Computed values

LAK gives tetragonal ordered Cd<sub>0.25</sub>Mg<sub>0.75</sub>O in P-4m2 a cell volume per atom of 13.1 Å³/atom.
LDA gives trigonal ordered GaTe<sub>0.25</sub>Se<sub>0.25</sub>S<sub>0.5</sub> in P3m1 a cell volume per atom of 23.5 Å³/atom.
PET-MAD-S 1.6 (machine-learned potential) predicts that Ge2SSe3 in C2 has a cell volume per atom of 27.1 Å³/atom.
MACE-MPA-0 (machine-learned potential) gives tetragonal ordered Hf<sub>0.5</sub>Ti<sub>0.5</sub>O<sub>2</sub> in I-4m2 a cell volume per atom of 13.0 Å³/atom.
LDA predicts that Ag4SnSe2S2 in P-421m has a cell volume per atom of 21.8 Å³/atom.
LDA gives tetragonal ordered GeZr<sub>0.5</sub>Ti<sub>0.5</sub>O<sub>3</sub> in P4/mmm (at 4 GPa) a cell volume per atom of 12.0 Å³/atom.
rigid-ion Morse (force field) gives tetragonal barium metatitanate (remark: doubtful) a cell volume per atom of 12.8 Å³/atom. As measured, it has a volume of 12.85 Å³/atom (diffraction).
PET-OMat-S (machine-learned potential) predicts that cubic Mg1 Tm1 in Pm-3m has a cell volume per atom of 26.3 Å³/atom. In the lab, Mg1 Tm1 (Pm-3m) shows a volume of 26.24 Å³/atom (diffraction).
PBE gives MgCdSTe in P3m1 (+2% biaxial strain in the (0001) plane) a cell volume per atom of 30.3 Å³/atom.
PET-OMAD-S (machine-learned potential) predicts that cubic In1 Ni1 Pd2 in F-43m has a cell volume per atom of 14.7 Å³/atom.
PBE predicts that trigonal Mn1 O6 Zn5 in P3m1 has a cell volume per atom of 12.6 Å³/atom.
MACE-MPA-0 (machine-learned potential) gives cubic Co1 Fe1 Pd2 in Fm-3m a cell volume per atom of 14.1 Å³/atom.
WC gives tetragonal LaOCl (lanthanum oxide chloride) in P4/nmm a cell volume per atom of 19.1 Å³/atom. In the lab, LaOCl (P4/nmm) shows a volume of 19.47 Å³/atom (293 K, diffraction).
MACE-MPA-0 (machine-learned potential) predicts that trigonal Al7 Co4 Cu3 in P3m1 has a cell volume per atom of 13.0 Å³/atom.
MACE-MPA-0 (machine-learned potential) gives monoclinic Co5 Fe1 in Cm a cell volume per atom of 11.1 Å³/atom.
PW91 gives rhombohedral In2 N1 Se1 in R-3m a cell volume per atom of 19.1 Å³/atom.
PBEsol predicts that trigonal Co1 Ru1 in P3m1 has a cell volume per atom of 12.0 Å³/atom.
r²SCAN predicts that tetragonal Ag3 Au3 Sn2 in P4mm (at 10 GPa) has a cell volume per atom of 17.7 Å³/atom.
r2SCAN+D3(BJ) gives CsTlBrF2 in Imm2 a cell volume per atom of 27.1 Å³/atom.
PBEsol gives cubic Cs1 O6 Ru2 in Fd-3m a cell volume per atom of 14.2 Å³/atom.
PBEsol predicts that galena (lead monosulfide) has a cell volume per atom of 25.7 Å³/atom. As measured, PbS (Fm-3m) has a volume of 25.91 Å³/atom (150 K, diffraction).
PBEsol gives tetragonal O6 Pb2 Sn1 Ti1 in P4/mmm (at 4 GPa) a cell volume per atom of 12.5 Å³/atom.
AM05 gives trigonal ordered InAs<sub>0.5</sub>P<sub>0.5</sub> in P3m1 (+2% biaxial strain in the (0001) plane) a cell volume per atom of 27.7 Å³/atom.
optB86b-vdW gives trigonal SiC<sub>2</sub> (silicon dicarbide) in P-3m1 (+0.5% biaxial strain in the (0001) plane) a cell volume per atom of 9.3 Å³/atom.